Calculated properties

face-centered cubic Rh; BLYP; isotropic shear modulus: 121 GPa; Young's modulus (isotropic average): 307 GPa; Poisson's ratio of a randomly oriented polycrystal: 0.264; elastic constant C11: 343 GPa; elastic constant C12: 153 GPa; elastic constant C13: 153 GPa; vs experimental value: shear modulus = 149.9 GPa, Young's modulus = 386 GPa (fcc), Poisson's ratio = 0.26 (polycrystal, 295 K), C11 = 413 GPa (fcc, 300 K), C12 = 194 GPa (single crystal)
B2 HfCo; r2SCANh; net spin moment: 0.48 μB/atom
rock-salt AgF [Fm-3m]; B3LYP; maximum Gamma-point phonon wavenumber with the LO-TO correction: 281 1/cm; LO(Γ) frequency: 281 1/cm; vs experimental value: zone-centre LO phonon = 9.6 THz (NaCl structure)
cubic TlI; HSE06, corrected for spin-orbit coupling; calculated bandgap: 1.51 eV; vs experimental value: TlI (Cmcm): band gap = 2.8 eV
K2SiO3 [P21/c]; revPBE (remark: it relaxed far from the starting structure); unit-cell edge length a: 6.412 angstrom; length of lattice vector b: 13.667 angstrom; c: 16.209 angstrom; interaxial angle β: 108.45 degrees
orthorhombic CsPbBr3; DFT-PBE; formation enthalpy: -1.33 eV per atom
rock-salt ZrN [Fm-3m, no. 225]; revTPSS; atomic volume: 12.0 Å³/atom; vs experimental value: volume = 11.99 Å³/atom (diffraction)
Cs2W3O9(TeO3) [P63, no. 173]; LAK; bulk modulus K: 59 GPa
C15 HoPt2; vdW-DF-cx; formation enthalpy: -1.13 eV per atom
NiCr2O4 [Fd-3m, no. 227]; BEEF-vdW; formation enthalpy: -1.65 eV per atom; vs experimental value: formation enthalpy = -1375.7 kJ/mol (cubic, 298 K)
GdB6 [Pm-3m, no. 221]; DFT-HSE06 (remark: in its own antiferromagnetic order); net spin moment: 0.00 μB/atom
Sr5Nb4O15 [P-3c1, no. 165]; r2SCAN+D4; formation enthalpy: -3.26 eV per atom
Rb2Zn3(SeO3)4 [P21/c, no. 14]; optB86b-vdW; atomic volume: 17.3 Å³/atom; vs experimental value: volume = 17.32 Å³/atom (293 K, diffraction)
alpha-MnS [Fm-3m, no. 225]; PBE0 (remark: in its own antiferromagnetic order); net spin moment: 0.00 μB/atom
β-GaS [P63/mmc, no. 194]; PBE+D3; bulk modulus K: 34 GPa; vs experimental value: bulk modulus = 37 GPa
YNiAl2 [Cmcm, no. 63]; r2SCAN0; atomic volume: 17.6 Å³/atom
NaBa4Sb3O12 [Im-3m, no. 229]; r2SCAN+rVV10; atomic volume: 14.1 Å³/atom; vs experimental value: volume = 14.18 Å³/atom (298 K, diffraction)
rock-salt LaN; r2SCAN+D4; atomic volume: 18.5 Å³/atom; vs experimental value: volume = 18.50 Å³/atom (diffraction)
shandite Co3Sn2S2; r2SCAN+D3; spin moment per Co atom: 0.43 μ_B; vs experimental value: ordered moment = 0.32 μB (rhombohedral shandite-type, kagome Co layers, single crystal, for Co, 2 K, bulk magnetization)
FeGe(OH)6 [P1, no. 1]; revPBE+D3 (remark: D3 may have made this false; in the model cell's axes, which needn't be the real crystal's); elastic constant C11: 164 GPa; elastic constant C12: 37.8 GPa; elastic constant C13: 39.8 GPa; elastic constant C33: 176 GPa; elastic constant C44: 37.5 GPa; elastic constant C66: 41.3 GPa
alpha-quartz-type GaAsO4 [P3121, no. 152]; vdW-DF2; elastic constant C33: 87.2 GPa; elastic constant C44: 25.4 GPa; elastic constant C66: 16.5 GPa; vs experimental value: C33 = 103.5 GPa (single crystal, Brillouin spectroscopy), C44 = 30.7 GPa (single crystal, Brillouin spectroscopy), C66 = 19.12 GPa (single crystal, Brillouin spectroscopy)
Ru2Si3 [Pbcn, no. 60]; PBE+D3; unit-cell edge length a: 11.003 angstrom; length of lattice vector b: 8.934 angstrom; c: 5.511 angstrom; vs experimental value: a = 10.991, b = 8.905, c = 5.495 Å (diffraction, on the paper's own axes)
catangasite (Ca3Ga3TaSi2O14); HSEsol; calculated bandgap: 5.93 eV
Mn2Al3Si3O11(OH)3 [P21/m]; r2SCANh; unit-cell edge length a: 8.624 angstrom; length of lattice vector b: 5.734 angstrom; c: 9.662 angstrom; interaxial angle β: 109.16 degrees
CsSCN [Pnma, no. 62]; rev-vdW-DF2; atomic volume: 25.8 Å³/atom; vs experimental value: volume = 26.31 Å³/atom (diffraction)
chalcopyrite CdGeAs2, geometry: r2SCAN-rVV10; HSE06 with spin-orbit coupling; calculated bandgap: 0.46 eV; vs experimental value: band gap = 0.53 eV
α-Cs3Sb2Cl9 [P321, no. 150]; r2SCAN+D3; atomic volume: 32.6 Å³/atom; vs experimental value: volume = 33.68 Å³/atom (diffraction)
cubic Na2S; DFT-r2SCAN; formation enthalpy: -1.29 eV per atom; vs experimental value: formation enthalpy = -365 kJ/mol (298 K, thermochemical tables)
half-Heusler ZrCoSb [F-43m]; r2SCAN+D3; bulk modulus K: 151 GPa; vs experimental value: bulk modulus = 135 GPa
CuAl2O4 [Fd-3m]; RPBE; unit-cell edge length a: 8.238 angstrom; vs experimental value: a = 8.086 Å (partly inverse spinel, inversion parameter 0.20)
chalcopyrite CuInS2 [I-42d, no. 122]; BEEF-vdW; unit-cell edge length a: 5.620 angstrom; c: 11.319 angstrom; vs experimental value: a = 5.528, c = 11.08 Å (chalcopyrite, 298 K)
Magnéli phase V4O7; vdW-DF2; net spin moment: 0.55 μB/atom